L12 TaCo3 (#221), biaxial ε∥ = +2.4%, (111) plane
functional: PBEsol
volume: 12.0 Å³/atom
lab value: unstrained TaCo3 (Pm-3m): volume = 12.36 Å³/atom (diffraction)

Sr2Ag (#140)
functional: r2SCAN+SOC
computed band gap: 0.00 eV

MgHfN2 (#166)
functional: r2SCAN
lowest optical phonon at the zone centre (negative if imaginary): 162.8 cm⁻¹
mean lattice thermal conductivity at 300 K: 20.35 W/(m K)
lattice thermal conductivity across the c axis at 300 K: 23.46 W/(m K)
lattice thermal conductivity along the c axis at 300 K: 14.11 W/(m K)
mean lattice thermal conductivity at 300 K with a single isotope of each element: 20.71 W/(m K)

SnPt3Ge2 (#191), fixed SnCo3Ge2 cell
functional: r2SCAN
lowest optical phonon at the zone centre (negative if imaginary): -95.56 cm⁻¹